{"compound": "TaNbN2", "space_group": "P-6", "system": "B substituting for N, 1 in 18", "method": "PBEsol", "unit cell dimension a [Å]": 5.199, "c-axis length [Å]": 5.802, "average of the 5 shortest interatomic distances from the doping site [Å]": 2.165, "relative change in mean atomic volume [%]": 0.805}
{"compound": "ordered Ga₀.₅Al₀.₅N", "space_group": "No. 156", "method": "PBEsol", "unit cell dimension a [Å]": 3.147, "c-axis length [Å]": 5.096}
{"compound": "ordered Hf₀.₅Ti₀.₅O₂", "space_group": "No. 51", "method": "PBEsol", "unit cell dimension a [Å]": 3.885, "lattice parameter b [Å]": 3.872, "c-axis length [Å]": 10.02, "density ρ [g/cm³]": 6.399, "mean NN distance [Å]": 1.978, "shortest interatomic distance [Å]": 1.941, "experiment": "Hf0.5Ti0.5O2 (Pbcn): density = 7.21 g/cm³"}
{"compound": "ordered Si₁.₅Ge₀.₅C", "space_group": "No. 4", "system": "As_Ge center, 1 in 4", "method": "r2SCAN", "unit cell dimension a [Å]": 3.279, "lattice parameter b [Å]": 5.523, "c-axis length [Å]": 8.908, "average of the 4 shortest interatomic distances from the doping site [Å]": 2.337, "relative change in mean atomic volume [%]": -0.411}
{"compound": "ZnSnPAs", "space_group": "No. 9", "method": "PBE", "unit cell dimension a [Å]": 8.225, "lattice parameter b [Å]": 8.227, "c-axis length [Å]": 7.130, "density ρ [g/cm³]": 4.885, "mean NN distance [Å]": 2.460, "β angle of the conventional unit cell [deg]": 125.2}
{"compound": "La₂NP", "space_group": "No. 166", "system": "Pr_La center, 1 in 14", "method": "PBE", "unit cell dimension a [Å]": 3.974, "c-axis length [Å]": 19.83, "average of the 6 shortest interatomic distances from the doping site [Å]": 2.698, "relative change in mean atomic volume [%]": -0.831}
{"compound": "Cs₂Na₂TeS", "space_group": "No. 99", "system": "As_S center, 1 in 4", "method": "PBE", "unit cell dimension a [Å]": 5.157, "c-axis length [Å]": 8.355, "average of the 4 shortest interatomic distances from the doping site [Å]": 3.095, "relative change in mean atomic volume [%]": 2.424}
{"compound": "Pt₃NiSi₄", "space_group": "No. 11", "method": "r2SCAN", "unit cell dimension a [Å]": 5.481, "lattice parameter b [Å]": 3.533, "c-axis length [Å]": 11.81, "density ρ [g/cm³]": 10.98, "mean NN distance [Å]": 2.363, "β angle of the conventional unit cell [deg]": 90.22}
{"compound": "EuGe2-type CaSi2", "space_group": "P-3m1", "method": "PBEsol", "unit cell dimension a [Å]": 3.875, "c-axis length [Å]": 4.793, "density ρ [g/cm³]": 2.564, "mean NN distance [Å]": 2.586, "shortest interatomic distance [Å]": 2.382, "experiment": "a = 3.85, c = 5.2 Å (diffraction); CaSi2 (C12, R-3m): density = 2.5 g/cm³"}
{"compound": "ordered SnS₁.₇₅Se₀.₂₅", "space_group": "No. 156", "system": "P_S center (site 3 of 7), 1 in 21", "method": "r2SCAN+D3(BJ)", "unit cell dimension a [Å]": 3.698, "c-axis length [Å]": 23.59, "average of the 3 shortest interatomic distances from the doping site [Å]": 2.574, "relative change in mean atomic volume [%]": -0.372}
{"compound": "BSb", "space_group": "F-43m", "method": "PBE", "unit cell dimension a [Å]": 5.280, "density ρ [g/cm³]": 5.981, "mean NN distance [Å]": 2.286, "shortest interatomic distance [Å]": 2.286}
{"compound": "Ru₅Pt₃", "space_group": "No. 25", "method": "PBE", "unit cell dimension a [Å]": 2.755, "lattice parameter b [Å]": 4.385, "c-axis length [Å]": 9.586}
{"compound": "AlNbO₄", "space_group": "No. 65", "system": "Mo_Nb center, under +2% of biaxial strain in the (001) plane ({001} on the underlying tetragonal axes), 1 in 4", "method": "PBE", "unit cell dimension a [Å]": 6.561, "lattice parameter b [Å]": 6.717, "c-axis length [Å]": 2.939, "average of the 6 shortest interatomic distances from the doping site [Å]": 1.987, "relative change in mean atomic volume [%]": -0.952}
{"compound": "NaLiNb₂O₆", "space_group": "No. 146", "system": "Hf_Nb center (site 1 of 2), 1 in 8", "method": "PBE", "unit cell dimension a [Å]": 5.416, "c-axis length [Å]": 14.05, "average of the 3 shortest interatomic distances from the doping site [Å]": 2.042, "relative change in mean atomic volume [%]": 1.164}
{"compound": "ZrSnSe₄", "system": "nanosheet", "method": "PBEsol", "unit cell dimension a [Å]": 3.740, "lattice parameter b [Å]": 6.634, "mean NN distance [Å]": 2.680, "separation of the outermost nuclei along the surface normal [Å]": 3.185, "mean nearest-neighbour (NN) distance of zirconium for a coordination number of 6 [Å]": 2.688}
{"compound": "Pb3S2Se", "space_group": "P-3m1", "system": "Sn substituting for Pb (site 1 of 4), 1 in 18", "method": "PBEsol", "unit cell dimension a [Å]": 4.207, "c-axis length [Å]": 20.63, "average of the 6 shortest interatomic distances from the doping site [Å]": 2.935, "relative change in mean atomic volume [%]": -0.514}